First-principles data

PBE gives potarite (PdHg) (space group P4/mmm) a volume of 18.1 Å³ per atom. Measurements on it find a volume of 16.95 Å³/atom (diffraction).
PBE gives Mg2Zn3O5 (space group R3m, No. 160) (4 GPa) a volume of 11.9 Å³ per atom.
GLLB-SC predicts that a nanosheet of Ge2SSe has a calculated smallest direct gap of 1.872 eV.
LDA predicts that titanium dioxide (space group Fm-3m, No. 225) (same cell size and shape as HfO2) has a calculated smallest direct gap of 1.481 eV. In experiments on unstrained TiO2 (anatase, I41/amd), the smallest direct gap is 3.98 eV (experiment quoted from earlier work).
SCAN gives SnSi2 (space group I4/mmm, No. 139) (remark: doubtful: it includes the strain energy of another functional's geometry) an energy relative to the Imm2 structure of 416.6 meV/atom.
SCAN predicts that NaTlZn2F6 (space group Pmm2) (at 7.5 GPa) has a mean electron mass of 0.58 electron masses.
PBE predicts that HfMoN2 (space group P-6m2) (-3% biaxial strain in the (0001) plane) has a strain normal to the (0001) plane of 1.436 %.
MACE-MPA-0 (machine-learned potential) gives TiTaNbCo9 (space group P4mm, No. 99) (under biaxial strain of +0.8% in the (100) plane) an energy relative to the unstrained cell of 1.317 meV/atom and a mean in-plane stress, positive in tension of 2.164 GPa.
r2SCAN predicts that fluorite-type purple plague has a volume of 18.2 Å³ per atom. In the lab, it shows a volume of 18.00 Å³/atom (diffraction).
PBEsol predicts that magnesium orthosilicate (space group P-3m1, No. 164) (under biaxial strain of +1.5% in the (10-10) plane) has an energy relative to the unstrained cell of 3.749 meV/atom and a mean in-plane stress, positive in tension of 3.786 GPa.
SevenNet-l3i5 (machine-learned potential) predicts that Na2MnCl4 (space group Pbam, No. 55) (-3% [001] uniaxial strain) has a volume of 22.9 Å³ per atom. When unstrained Na2MnCl4 (Pbam) is measured, the volume is 22.66 Å³/atom (diffraction).
r2SCAN gives Ti4Hf2CN (space group P-3m1, No. 164) a density of states within about 0.2 eV of the Fermi level of 0.737 states/eV per atom.
MACE-MPA-0 (machine-learned potential) gives W2VCrN4 (space group Pmm2, No. 25) (-1% [100] uniaxial strain) a volume of 9.3 Å³ per atom.
MACE-MPA-0 (machine-learned potential) predicts that Fe3CoNi8 (space group Pmmm, No. 47) (under biaxial strain of -2.4% in the (001) plane) has an energy relative to the unstrained cell of 12.66 meV/atom and a mean in-plane stress, positive in tension of -8.049 GPa.
GFN1-xTB (tight binding) gives Mo2S3Se (space group Pmm2, No. 25) (under biaxial strain of +2.4% in the (010) plane) (remark: doubtful: it relaxed to a cell whose proportions differ from the given one's by over 8%) a calculated smallest direct gap of 0.680 eV.
AM05 gives 2H-copper indium oxide (space group P63/mmc, No. 194) (+3% [0001] uniaxial strain) (remark: doubtful) a uniaxial stress, positive in tension of 7.399 GPa.
LDA gives ThSbTe (space group P4/nmm, No. 129) (under biaxial strain of +0.5% in the (001) plane) a density of states within about 0.2 eV of the Fermi level of 0.466 states/eV per atom.
PET-OMAD-S (machine-learned potential) predicts that CuGaBiI (space group P63mc) has a volume of 29.3 Å³ per atom.
rSCAN gives Ga4AlN5 (space group I-4m2, No. 119) a calculated smallest direct gap of 2.374 eV. When Al0.2Ga0.8N (alloy, P63mc) is measured, the optical gap is 3.88 eV (film, n-type, on sapphire, from transmission cut-off near 320 nm, nominal composition, optical transmission).
LDA gives LiIrGa2 (space group Fm-3m) a volume of 13.3 Å³ per atom. When it is measured, the volume is 13.53 Å³/atom (diffraction).
LAK gives aluminum antimonate (space group P3121, No. 152) a calculated smallest direct gap of 3.574 eV.
r2SCAN gives a sheet of ReSSe a mean distance to the nearest neighbour of 2.420 Å, a height between the outermost atoms of 3.418 Å, a lattice constant a of 6.541 Å, a lattice constant b of 11.32 Å and a mean distance from the Re site to its 6 nearest neighbours of 2.464 Å.
PBE+D4 gives Cs2NaBiF6 (space group P4/mmm, No. 123) a calculated smallest direct gap of 3.150 eV.
PBEsol predicts that half-Heusler magnesium silver antimonide (under biaxial strain of +1.2% in the (001) plane) (remark: without LO-TO splitting) has a top optical phonon of 185 cm⁻¹.
PBE0@PBE predicts that yttrium niobate (space group P21/c, No. 14) has a calculated smallest direct gap of 4.746 eV. In the lab, YNbO4 (C2/c) shows a band gap of 4.1 eV (powder, absorption edge and luminescence excitation).
r²SCAN+D4 predicts that MgLi2SiS4 (space group Pmn21, No. 31) has a volume of 19.9 Å³ per atom.
PBE predicts that a nanosheet of MnFeTe2 (uniaxially strained in-plane by +2%, normal to a shortest lattice vector) has a work function of 4.31 eV.
MACE-MPA-0 (machine-learned potential) predicts that BaMoO2S (space group P4/mmm) has a shear modulus (Hill average) of 47.39 GPa, a Young's modulus (Hill average) of 120.8 GPa, an elastic constant C11 of 192.4 GPa, an elastic constant C12 of 126.9 GPa, an elastic constant C13 of 29.05 GPa and an elastic constant C33 of 118.4 GPa.
SCAN predicts that PbHgSeTe (space group P4/mmm, No. 123) (2 GPa) has a density of states within about 0.2 eV of the Fermi level of 0.256 states/eV per atom and a mean Fermi velocity of 7.350 10⁵ m/s.
PBE+D2 gives Se (space group C2/m) (at 1.5 GPa) (remark: doubtful: the k-mesh, or the interpolation on it, may be too coarse) a density of states at the Fermi level of 0.092 states/eV per atom.
PBE predicts that SbNbH8 (space group C2/m) has a density of states within about 0.2 eV of the Fermi level of 0.201 states/eV per atom.
PBE gives Ge2HfSiN4O2 (space group P1) (+1% uniaxial strain along [010]) a calculated band gap of 2.80 eV.